First-principles data

According to GLLB-SC, Hf1 O4 Sn1 [Cmmm] has an electron effective mass m* of 0.37 m₀.
At the GGA-PBE level, TiVP2 [Imm2] (+2.4% biaxial strain in the (010) plane, other dimensions held) shows an average DOS within approximately ±0.2 eV of the Fermi level of 0.888 states/eV per atom, an average Fermi velocity of 1.799 10⁵ m/s, a spin polarization around the Fermi energy of -25.29 %, a maximum site-projected spin moment of 0.264 Bohr magnetons, a strain-induced change in total energy of 14.97 meV atom⁻¹ and a mean in-plane stress (negative in compression) of 7.134 GPa.
At the GGA-PBE level, PdAu7 [Cmmm] (-3% uniaxial strain along [100]) shows a calculated energy gap of 0.0 eV.
According to DFT-LDA, ordered ZnS<sub>0.5</sub>Se<sub>0.5</sub> [P3m1] has a cell volume per atom of 21 Å^3/atom.
According to PBE+U, As2 Cr1 Li1 O7 [C2] has a cell volume per atom of 12 Å^3/atom.
At the DFT-LDA level, W [Im-3m] shows a cell volume per atom of 15 Å^3/atom. Experiment gives it a volume of 15.85 Å³/atom (diffraction).
According to GGA-PBEsol, Br1 H2 Li1 O1 [Cmcm] (remark: doubtful) has a hole effective mass m<sub>h</sub>* harmonically averaged over directions of 1.162 m₀.
At the EAM (force field) level, Fe4Pd [R-3m] shows a cell volume per atom of 12 Å^3/atom.
At the GGA-PBE level, N8 Pb1 Si5 [Pm] shows a cell volume per atom of 12 Å^3/atom.
According to PET-OMat-S (machine-learned potential), RuFe3Sn4 [R3] has a cell volume per atom of 17 Å^3/atom.
At the GGA-PBE level, Fe1 Ni1 [P4mm] ((001) plane strained biaxially by -1.5%) shows a strain along the (001) plane normal of 1.516 %.
According to GGA-PBE, Ag1 Pt2 Zn1 [P4/mmm] has a cell volume per atom of 16 Å^3/atom.
According to DFT-LDA, Ir1 Mo1 [P-6m2] has a formation energy of -0.2 eV per atom.
At the HSE06@PBE level, ordered K<sub>0.5</sub>Na<sub>0.5</sub>F [R-3m] shows a calculated minimum direct band gap of 8.055 eV.
At the GGA-PBEsol level, a sheet of HfZrSn2Se8 shows a hole effective mass m<sub>h</sub>* harmonically averaged over directions of 0.253 m₀.
According to HSE06@PBE, Al1 B1 P2 [P3m1] ((0001) plane strained biaxially by +2%) has a calculated minimum direct band gap of 1.585 eV.
According to GGA-PBE, Co2 Zr1 [Fd-3m] has an average DOS within approximately ±0.2 eV of the Fermi level of 1.174 states/eV per atom.
At the GGA-PBEsol level, hexagonal MoP shows a bulk modulus B<sub>0</sub> of 237 GPa. When it is measured, the bulk modulus is 213 GPa (WC-type hexagonal, powder, 300 K, high-pressure synchrotron XRD).
According to HSE, a two-dimensional crystal of Ni1 O1 (biaxial in-plane strain ε = +2%) (remark: doubtful: the run may have ended in a false, metastable or unconverged electronic or spin state) has a net spin moment of 0.7 Bohr magnetons per atom.
According to MACE-MPA-0 (machine-learned potential), Cd3 Mg1 O6 Zn2 [P3m1] (ordering with P3m1 symmetry, 25% of pairs unlike) has a cell volume per atom of 15 Å^3/atom.
According to MACE-MPA-0 (machine-learned potential), Hf2 Mo3 N5 [I4/mmm] has a bulk modulus B<sub>0</sub> of 293 GPa.
According to PET-MAD-S 1.6 (machine-learned potential), N1 Ta1 [P6<sub>3</sub>/mmc] has a cell volume per atom of 11 Å^3/atom. In experiments on N1 Ta1 (P63/mmc), the volume is 9.89 Å³/atom (diffraction).
At the GGA-PBE level, Ag1 Al2 Cu1 [Cm] (ε_[001] = -0.8%, uniaxial) shows a cell volume per atom of 15 Å^3/atom.
According to MACE-MPA-0 (machine-learned potential), Cu1 O1 Rb1 [I4/mmm] (relaxed from I4/m) has a formation energy of -1.0 eV per atom.